Computed values

Compound	Space group	System	Functional	Computed bandgap energy [eV]	observed
SnPtSe$_{3}$S	-	nanosheet	HSE06	1.5	-
A-type Sc$_{2}$O$_{3}$(0001) surface	-	t$_{film}$ = 5.6 Å	r²SCAN	4.5	bulk Sc2O3 (cubic, Ia-3): band gap 6.0 eV
MgCdIn$_{4}$S$_{8}$	F-43m, cubic	-	PBEsol	1.4	-
Lu$_{2}$O$_{3}$(0001) surface	P-3m1, trigonal	t$_{film}$ = 5.6 Å	PBE+D3	3.4	bulk Lu2O3 (Ia-3): band gap 5.5 eV (optical edge)